First-principles data

PET-OMat-S (machine-learned potential) predicts that La1 Rh3 (space group R3̄m) (under 3 GPa pressure) has an average volume per atom of 18.0 Å³ per atom. When La1 Rh3 (R-3m) at ambient pressure is measured, the volume is 18.06 Å³/atom (diffraction).

MEAM (force field) predicts that rock-salt titanium mononitride (uniaxially strained by +1% along [001], zero transverse strain) has a min. optical phonon freq. at Γ (imag. as negative) of 425.8 cm⁻¹.

MACE-MPA-0 (machine-learned potential) predicts that Cu1 Li1 Si2 (space group Cmcm) has a ΔEf of -0.07 eV atom⁻¹.

HSE06@PBE gives B1 Be2 F2 O3 Rb1 (space group R32) a calculated E_gap of 7.92 eV. Measurements on it find an optical gap of 7.75 eV (UV absorption edge).

GGA-PBEsol gives O8 Sn3 Zn2 (space group P6₃mc) ((0001) biaxial strain, ε = -1%) an average volume per atom of 12.1 Å³ per atom.

r²SCAN gives gamma-silicon nitride (space group Fd3̄m) (remark: doubtful: it includes the strain energy of another functional's geometry) a ΔE relative to P31c of 162.8 meV per atom.

MACE-MPA-0 (machine-learned potential) gives Al1 Ga2 In3 N6 (space group Cm) (+2.4% shear deformation between [001] and [010]) a strain energy Es of 1.474 meV per atom and a σ_shear of 1.449 GPa.

GGA-PBE predicts that magnesium metatitanate (MgTiO₃) (space group P4mm) has an average volume per atom of 12.9 Å³ per atom. As measured, MgTiO3 (R-3) has a volume of 10.26 Å³/atom (diffraction).

DFT-LDA predicts that Au1 Cu1 Sn2 (space group P3̄m1) ((0001) biaxial strain, ε = +1.6%) has a calculated E_gap of 0.00 eV.

r²SCAN predicts that Cu1 In1 (space group R3̄m) (remark: doubtful) has an average vF of 11.04 10⁵ m/s.

r²SCAN predicts that RuFeAl2 (space group P4/mmm) (remark: doubtful) has a total magnetic moment per atom of 0.48 μ_B/atom.

GGA-PBEsol gives Al4 Co1 Ni3 (space group R3̄m) a calculated E_gap of 0.00 eV.

GGA-PBEsol gives Ru1 W1 (space group R3̄m) a density of electronic states g(E) within roughly 0.4 eV on either side of the Fermi level of 0.919 states/eV per atom.

MACE-MPA-0 (machine-learned potential) predicts that Fe3 Ni7 Pt2 (space group Pmmm) has an average volume per atom of 12.1 Å³ per atom.

mBJ predicts that Ag1 Cr1 S1 Se1 (space group R3m) has a calculated E_gap of 1.20 eV.

rVV10 gives Al2 As1 B2 N3 (space group Pmm2) (under 2 GPa pressure) a me* of 0.32 m_0.